Calculated properties

* Sr2AuBiO6 (space group C2/m, no. 12), -0.8% (010) biaxial strain: HSE06 hybrid DFT calculated smallest direct gap 3.081 eV
* Er3Sb2Te (space group P-3m1, no. 164): PET-OMat-S (machine-learned potential) lowest optical phonon at the zone centre (negative if imaginary) 61.59 cm⁻¹
* ordered Ba0.5Sr0.5GaAl (space group P4mm, no. 99): DFT (PBEsol) volume 25.5 Å³/atom
* LuIr2B2N (space group I4/mmm, no. 139): HISS density of states within about 0.4 eV of the Fermi level 0.103 states/eV per atom, highest zone-centre vibration of the computed cell 1231 cm⁻¹
* Ti2TaMo3 (space group P2/m, no. 10): r2SCAN meta-GGA formation energy -0.07 eV/atom
* Mg3Y3AgSi2 (space group P-62m, no. 189): r2SCAN meta-GGA volume 21.9 Å³/atom
* CrMn2Ni (space group P4/mmm, no. 123): DFT (PBEsol) (remark: doubtful) volume 11.3 Å³/atom
* chalcopyrite zinc silicon phosphide: rMS-RPBEl calculated band gap 1.60 eV [measured: band gap 2.1 eV (chalcopyrite, earlier experiments on single crystals)]
* Y2ScMg (space group P4mm, no. 99): HSE06 hybrid DFT density of states within about 0.2 eV of the Fermi level 0.943 states/eV per atom, mean Fermi velocity 2.619 10⁵ m/s
* MnSeF (space group P3m1, no. 156), shear strain of +0.75% between the [11-20] and [1-100] directions: rVV10 density of states within about 0.2 eV of the Fermi level 0.376 states/eV per atom, mean Fermi velocity 2.817 10⁵ m/s, spin polarisation near the Fermi level 99.74 %, largest spin moment on one atom 3.779 μB, energy relative to the unstrained cell 0.039 meV/atom, shear stress 0.104 GPa
* La4O4TeS (space group Cmmm, no. 65): DFT-LDA volume 19.9 Å³/atom
* NaInHfF6 (space group P312, no. 149): DFT-LDA (remark: doubtful: it relaxed to a cell whose proportions differ from the given one's by over 8%) electron effective mass 0.69 m_e
* LaYRhCu (space group Amm2, no. 38): PET-OMat-S (machine-learned potential) lowest optical phonon at the zone centre (negative if imaginary) 68.64 cm⁻¹
* LiRuPdIn (space group F-43m, no. 216): PET-OMat-S (machine-learned potential) lowest optical phonon at the zone centre (negative if imaginary) 137.6 cm⁻¹
* ordered CdS0.75Se0.125Te0.125 (space group R3m, no. 160), uniaxial [0001] strain of +1%: Stillinger-Weber (force field) energy relative to the unstrained cell 0.802 meV/atom, uniaxial stress, positive in tension 0.980 GPa
* Al2B2PAs3 (space group Cm): DFT (PBEsol) bulk modulus 98 GPa